rSCAN run on zinc-blende ZnS (F-43m, cubic), under biaxial strain of +2% in the (111) plane finished: calculated band gap = 2.30 eV [measured: unstrained ZnS (zincblende, F-43m): band gap 3.68 eV (300 K)]
DFT (PBEsol) run on rhombohedral AlBiO3, under biaxial strain of -1% in the (0001) plane finished: energy relative to the unstrained cell = 2.862 meV/atom, mean in-plane stress, positive in tension = -4.241 GPa
DFT (r2SCAN) run on tetrataenite (FeNi), at 9 GPa finished: net moment = 1.73 μB per atom [measured: FeNi (alloy, Fm-3m) at ambient pressure: saturation moment per atom 1.64 μB (magnetic induction)]
DFT-LDA run on MoCrS6 (P4/mmm, tetragonal), at 4 GPa (remark: doubtful) finished: density of states within about 0.2 eV of the Fermi level = 0.964 states/eV per atom
PBE+U run on orthorhombic chromium vanadate, under uniaxial strain of -0.5% in the [001] direction finished: net moment = 0.50 μB per atom
SevenNet-l3i5 (machine-learned potential) run on ordered GaP0.875As0.125 (R3, rhombohedral), under biaxial strain of -2% in the (0001) plane finished: energy relative to the unstrained cell = 5.996 meV/atom, mean in-plane stress, positive in tension = -2.509 GPa
PET-OMat-S (machine-learned potential) run on TaW7 (P2/m) finished: volume = 16.4 Å³ per atom
DFT (PBEsol) run on α-vanadium pentoxide (Pmmn, orthorhombic), under biaxial strain of -3.6% in the (001) plane finished: volume = 12.7 Å³ per atom [measured: unstrained V2O5 (Pmmn): volume 12.65 Å³/atom (diffraction)]
PET-OMAD-S (machine-learned potential) run on WS3 (tungsten trisulfide) (Pm-3m, cubic), under biaxial strain of -1.2% in the (111) plane finished: lowest optical phonon at the zone centre (negative if imaginary) = 44.57 cm⁻¹
DFT (PBEsol) run on Y2InGaSe6 (P-6m2), at 4 GPa finished: change in volume = -5.452 %
GLLB-SC run on ordered Ga0.25Al0.75N (Cm, monoclinic), under biaxial strain of -2.25% in the (001) plane finished: calculated smallest direct gap = 5.649 eV [measured: Ga0.25Al0.75N (alloy, wurtzite, P63mc): band gap 5.25 eV (film, 300 K, deep-UV photoluminescence)]
DFT (PBE) run on GeHf3O8 (Pmmm, orthorhombic) (remark: doubtful) finished: mean distance to the nearest neighbour = 2.037 Å, lattice constant b = 6.761 Å, lattice constant c = 6.834 Å, mean distance from the Hf site to its 6 nearest neighbours = 2.090 Å
DFT (PBE) run on HfSeTe, sheet finished: mean in-plane Young's modulus of the sheet = 54.43 N/m
DFT (PBEsol) run on Hg2SeTe (R3m), at 1.5 GPa finished: lowest optical phonon at the zone centre (negative if imaginary) = 16.10 cm⁻¹
SevenNet-l3i5 (machine-learned potential) run on Nb2V2GeSi (P4mm) (remark: without LO-TO splitting) finished: top optical phonon = 392 cm⁻¹
PET-MAD-S 1.6 (machine-learned potential) run on Mg2ZnO3 (P-3m1), -0.5% biaxial strain in the (11-20) plane finished: volume = 9.4 Å³ per atom